DFT results

Crystal & Space group & Case & Method & Remark & Result & lab value \\
\hline
ordered Zn₀.₅Cd₀.₅Al₂Se₄ & C2 & - & PBEsol & - & volume 24.4 Å³ per atom & - \\
Ta5NbB4 & P4/m & - & PET-OMat-S (machine-learned potential) & - & bulk modulus 257 GPa & - \\
HfTiGe2Si2 & F222 & Sc substituting for Ti, 16.7% Sc & LDA & - & density of states within about 0.4 eV of the Fermi level 0.371 states/eV per atom & - \\
Ta₂W₂TiC₅(110) slab & I4/mmm & 4.4 Å film & r2SCAN & doubtful: it includes the strain energy of another functional's geometry & surface energy 1.49 J/m² & - \\
ordered Mg₀.₅Hg₀.₅S(112̄0) slab & R3m & 8.3 Å film & HSE06@PBE & - & calculated band gap 2.58 eV & - \\
ordered Hf₀.₇₅Ti₀.₂₅O₂ & I4̄2m & - & PBE0 & - & calculated band gap 5.75 eV & - \\
ordered W₀.₅Mo₀.₅Se₂ & P6̄m2 & - & PBE & - & calculated widest gap near the Fermi level 0.906 eV; calculated gap between filled and empty levels 0.906 eV & W0.5Mo0.5Se2 (monolayer, P63/mmc): optical gap = 1.57 eV (monolayer, 300 K, photoluminescence) \\
YNi2Si2 & I4/mmm & (100) surface, 4.0 Å film & LDA & - & calculated band gap 0.00 eV & - \\